Compound & Symmetry & Case & experimental value & Method & Directionally averaged hole effective mass (harmonic mean) [m₀] & E$_{strained}$ − E$_{unstrained}$ [meV atom⁻¹] & Shear component of the stress tensor [GPa] \\
\hline
wurtzite ZnS & P6$_3$mc, No. 186 & +2.4% shear strain between [1-100] and [11-20] & unstrained ZnS (P63mc): hole mass 0.49 m_e (in the basal plane, top) & DFT-LDA & 0.443 & 1.207 & 0.875 \\